Calculated properties

- hexagonal Na2Ga2GeSn in P-6m2, #187: PBEsol formation energy -0.08 eV per atom
- CH6N3O4Re in P-1: r2SCAN+D3(BJ) lattice constant a 4.874 Å, lattice constant b 7.637 Å, lattice constant c 8.404 Å, density 3.467 g/cm³, mean distance to the nearest neighbour 1.275 Å, longest distance from O to its first shell of neighbours 2.144 Å [measured: a = 4.966, b = 7.719, c = 8.442 Å (single crystal, 100 K, single-crystal diffraction, on the paper's own axes)]
- MoC in F-43m: HSE06 volume 12.5 Å³ per atom
- tetragonal Al4SnSiTe2 in I-4, #82: PBEsol volume 28.0 Å³ per atom